Calculated properties

At the PET-OMat-S+D3(BJ) (machine-learned potential) level, wurtzite indium mononitride shows a VRH shear modulus G of 56.57 GPa, an isotropic Young's modulus in the Voigt–Reuss–Hill (VRH) scheme of 148.0 GPa, a second-order elastic constant C11 of 211.0 GPa, a second-order elastic constant C12 of 96.62 GPa, a second-order elastic constant C13 of 84.03 GPa and a second-order elastic constant C33 of 205.1 GPa. When it is measured, the C12 is 104 GPa (wurtzite, 300 K). When InN (P63mc) is measured, the C11 is 225 GPa (film, grazing-incidence inelastic x-ray scattering), the C13 is 108 GPa (film, grazing-incidence inelastic x-ray scattering) and the C33 is 265 GPa (film, grazing-incidence inelastic x-ray scattering).
According to PET-OMat-S (machine-learned potential), Ac₃Si [P6₃/mmc, no. 194] has a VRH shear modulus G of 7.45 GPa, an isotropic Young's modulus in the Voigt–Reuss–Hill (VRH) scheme of 20.98 GPa, a second-order elastic constant C11 of 43.58 GPa, a second-order elastic constant C12 of 41.01 GPa, a second-order elastic constant C13 of 27.90 GPa and a second-order elastic constant C33 of 64.16 GPa.
According to MACE-MPA-0 (machine-learned potential), In4P3As [R-3m] has a VRH shear modulus G of 32.65 GPa, an isotropic Young's modulus in the Voigt–Reuss–Hill (VRH) scheme of 85.46 GPa, a second-order elastic constant C11 of 117.4 GPa, a second-order elastic constant C12 of 52.16 GPa, a second-order elastic constant C13 of 56.19 GPa and a second-order elastic constant C33 of 107.5 GPa.
At the DFT-LDA level, bismuth antimonide (BiSb) [Fm-3m, no. 225] shows a VRH shear modulus G of 28.34 GPa, an isotropic Young's modulus in the Voigt–Reuss–Hill (VRH) scheme of 73.71 GPa and a relative total energy (R3m phase taken as zero) of 27.70 meV atom⁻¹.